Simulation summary

α-cristobalite germanium oxide (P41212, #92) | DFT-PBEsol | E_f: -1.6 eV atom⁻¹ [experiment: GeO2 (amorphous): formation enthalpy -128.3 kcal/mol (298 K, glass)]
AlNb2C MAX phase (P63/mmc, #194) | MACE-MPA-0 (machine-learned potential) | E_f: -0.6 eV atom⁻¹
orthorhombic CdCa3N2I2 (Cmm2, #35) | DFT-PBEsol | E_f: -0.9 eV atom⁻¹
orthorhombic Na5Rb6CsO12 (Pmm2, #25) | PBE+D3 | E_f: -1.2 eV atom⁻¹
RuIrZnSn (P4mm) | PET-MAD-S 1.6 (machine-learned potential) | E_f: -0.1 eV atom⁻¹
orthorhombic ordered W0.5Mo0.5Te2 (Pmn21, #31) | PBE+D3(BJ) | E_f: -0.2 eV atom⁻¹
monoclinic In4TeSeS2 (Pm, #6), 2D sheet, 1-layer slab | PET-OMat-S (machine-learned potential) (remark: doubtful: it includes the strain energy of another functional's geometry) | E_f: -0.5 eV atom⁻¹
SnTiO4 (P312) | DFT (r2SCAN) | E_f: -2.3 eV atom⁻¹
cubic TiAgCs2F6 (Fm-3m, #225) | RPBE (remark: doubtful: it includes the strain energy of another functional's geometry) | E_f: -2.8 eV atom⁻¹
B20 rhodium monogermanide (P213, #198) | DFT (LDA) (remark: doubtful: it includes the strain energy of another functional's geometry) | E_f: -0.5 eV atom⁻¹ [experiment: RhGe (Pnma): formation enthalpy -110 kJ/mol (by direct synthesis calorimetry)]
rhombohedral BiNaSe2 (R3m, #160) | DFT-PBEsol | E_f: -0.5 eV atom⁻¹
Ti2HfCN2 (I4/mmm) | PET-OMAD-S (machine-learned potential) | E_f: -1.6 eV atom⁻¹